First-principles data

Calculations on the ordered AlP0.5As0.5(11-20) surface in P3m1 (film 5.9 angstroms in thickness) with PBEsol yield a conduction band minimum below the vacuum level of 4.53 eV.

Calculations on the (001) surface of LuAgSe2 in P212121 (20.1 Å film) with HSE06@PBE yield a conduction band minimum below the vacuum level of 4.13 eV.

Calculations on the (010) surface of monoclinic HfO2 in P21/c (5.2 Å film) with PBEsol yield a conduction band minimum below the vacuum level of 1.95 eV. Experimentally, HfO2 (phase not stated) has an electron affinity of 2.7 eV.

With LDA, we obtain for an ultrathin sheet of ordered W0.5Mo0.5Se2 in Pmmn (2L) a conduction band minimum below the vacuum level of 4.15 eV.

Calculations on the AlTaO4(001) surface in P2/c (film 7.3 angstroms in thickness) with SCAN yield a conduction band minimum below the vacuum level of 3.56 eV.

With WC, we obtain for the (100) surface of In2AlSb3 in I-4m2 (6.8 Å film) a conduction band minimum below the vacuum level of 4.52 eV.

Calculations on the ordered LiGaSe1.5S0.5(010) surface in Cm (film 7.9 angstroms in thickness) with PBE+D3 yield a conduction band minimum below the vacuum level of 4.26 eV.

With r²SCAN, we obtain for the (110) surface of antifluorite Li2S in Fm-3m (8.1 Å film) a conduction band minimum below the vacuum level of 1.47 eV.

With revPBE, we obtain for the ordered GeS0.5Te0.5(010) surface in Cm (film 6.0 angstroms in thickness) a conduction band minimum below the vacuum level of 4.01 eV.

Calculations on the cubic Ag2O(111) surface in Pn-3m (film 8.2 angstroms in thickness) with r²SCAN yield a conduction band minimum below the vacuum level of 4.36 eV.

Calculations on the (001) surface of Al2Ge2O7 in C2/c (4.6 Å film) with PBEsol yield a conduction band minimum below the vacuum level of 3.31 eV.

Calculations on the MgZn2O3(010) surface in Imm2 (film 19.4 angstroms in thickness) with LDA yield a conduction band minimum below the vacuum level of 4.93 eV.

Calculations on the ordered In0.5Al0.5P0.5As0.5(11-20) surface in R3m (film 12.4 angstroms in thickness) with PBE+D3(BJ) yield a conduction band minimum below the vacuum level of 4.03 eV.

Calculations on the ordered SnS0.5Se0.5(11-20) surface in R-3m (film 4.1 angstroms in thickness) with PBEsol yield a conduction band minimum below the vacuum level of 3.64 eV.

With PBE, we obtain for an ultrathin sheet of AlBN2 a conduction band minimum below the vacuum level of 1.96 eV.

With HSE06@PBE, we obtain for the (110) surface of zinc-blende ZnSe in F-43m (11.9 Å film) a conduction band minimum below the vacuum level of 3.60 eV. As measured, it has an electron affinity of 4.12 eV ((110) face, photoemission ionisation energy minus band gap).